Simulation summary

formula; space group; system; method; remark; result; experiment
ordered Cd₀.₅Zn₀.₅Te; R3m; -1.2% equibiaxial strain in (0001); bond-order (force field); without LO-TO splitting; highest Γ-point phonon frequency 229 cm-1; -
LiCoF₄; P2₁/c; -2% uniaxial strain parallel to [100]; MACE-MPA-0 (machine-learned potential); not the ground state; "E_strained − E_unstrained 0.815 meV atom⁻¹; applied uniaxial stress (σ > 0 for tension) -1.133 GPa"; -
Mg₂Cu₄S₃Se₃; P3m1; -; r²SCAN; -; "density ρ 4.310 g/cm³; mean nearest-neighbour (NN) spacing 2.330 Å; lattice parameter a 3.855 Å; c 19.03 Å; average Cu-site bond length (4 nearest neighbors) 2.318 Å"; -
tungsten(IV) selenide (WSe₂); -; two-dimensional crystal; PBE; -; EA 3.54 eV; -
Ga4TeSeS2; P3m1; -; PET-OMAD-S+D3(BJ) (machine-learned potential); -; cell volume per atom 22.8 Å3/atom; -
lithium aluminum diselenide (LiAlSe₂); Pna2₁; -; LDA; -; ΔE_f -1.13 eV/atom; -
PtNiGe; Pm; +0.8% equibiaxial strain in (010); PBE; -; cell volume per atom 14.5 Å3/atom; -
zinc-blende gallium(III) antimonide; -; in the AlSb lattice; HSE06; -; calculated VBM–CBM gap 0.25 eV; unstrained GaSb (zincblende, F-43m): band gap = 0.81 eV (4 K)